First-principles data

Compound, Symmetry, Theory, Result, experimental value
Li₂In₂SiS₆, Cc, DFT-r2SCAN, r2SCAN gap without SOC 2.65 eV, band gap = 3.61 eV (powder)
Fr₃Cm(PO₄)₂, P-3m1, r²SCAN shifted to the HSE06 gap, optical absorption edge at 1 μm⁻¹ (direct transitions only) 6.24 eV; calculated absorption onset energy minus bandgap 0.65 eV; optical absorption edge at 10 μm⁻¹ (direct transitions only) 7.31 eV; direct contribution to the absorption coefficient at 589 nm 0.00 per μm; ideal solar conversion efficiency of a 0.5 micron thick PV cell without phonon-assisted absorption 0.0 %, -
Cs₂PaTe₃O₁₂, R-3m, DFT-r2SCAN, principal component of the electric field gradient at the cesium site -2.06 ×10²¹ V/m²; (V_xx − V_yy)/V_zz at the Cs site 0.00; abs(C_Q) for Cs 0.171 MHz; highest pure quadrupole resonance frequency of cesium 0.037 MHz; principal component of the electric field gradient at the tellurium site -10.4 ×10²¹ V/m²; (V_xx − V_yy)/V_zz at the Te site 0.61, -
CsAuBr₆, P-1, DFT-HSE06, calculated direct band gap 2.28 eV; calculated energy gap including spin-orbit interaction 2.05 eV; calculated E_g^dir (with SOC) 2.24 eV, -
RbGe₂SiP₃, Pmc2₁, r²SCAN+rVV10, E(VB) − E(VB−1) 0.00 eV, -
Li₃GaH₆, P2₁/c, r²SCAN shifted to the HSE06 gap, long-wavelength refractive index 2.02; high-frequency dielectric constant 4.10; index of refraction n for 589 nm light 2.10; birefringence Δn at long wavelengths 0.042; birefringence Δn at 589 nm 0.047; ν_d 20, -
FeScO₃, P6₃/mmc, r²SCAN+U, ab-plane effective electron mass 2.0 m_e, -
GeVO₄, I-4, r²SCAN+U shifted to the HSE06 gap, long-wavelength refractive index 1.71; high-frequency dielectric constant 2.92; index of refraction n for 589 nm light 1.76; birefringence Δn at long wavelengths 0.002; birefringence Δn at 589 nm 0.003; ν_d 17, -
AgAuS₄, P2/c, DFT-r2SCAN, heat of formation -0.07 eV atom⁻¹, -
Ac₄MgCr₃O₁₂, P-1, r²SCAN+U, net magnetization 0.095 T, -
CaPd2AsP, I4/mmm, DFT-r2SCAN, minimum palladium–phosphorus bond distance d_min 2.33 angstrom; minimum palladium–arsenic bond distance d_min 2.57 angstrom; minimum calcium–phosphorus bond distance d_min 3.11 angstrom, -
Sc₃FeIn₃Ge₂, P-62m, DFT-r2SCAN, electronic DOS at the Fermi energy 0.46 per eV per atom, -
Sc₂MgAg₆, C2/m, DFT-r2SCAN, ε′(633 nm) -2.1; dielectric loss factor ε″ at 633 nm wavelength 15, -
Co₂IrBr₈, P-1, DFT-HSE06, calculated direct band gap 0.80 eV, -
Cr2Co3Ir3, Pm, DFT-r2SCAN, n(Cr 3d) per atom summed over filled states 5.0; barycentre of the filled part of the Cr 3d band referenced to the Fermi energy -2.64 eV; n(Co 3d) per atom summed over filled states 7.7; barycentre of the filled part of the Co 3d band referenced to the Fermi energy -2.86 eV; n(Ir 5d) per atom summed over filled states 8.0; barycentre of the filled part of the Ir 5d band referenced to the Fermi energy -3.77 eV, -
Sr₃In₇Ga₂, Cmmm, DFT-r2SCAN, unscreened plasma energy of the conduction electrons 4.22 eV; minimum unscreened ħω_p over polarizations 3.38 eV; lowest plasmon energy 11.28 eV; localized surface plasmon resonance quality factor −ε_1/ε_2 at 633 nm 0.24; absorptance averaged over the solar spectrum in the opaque limit 35 %; T_vis of a 10 nm film 20 %, -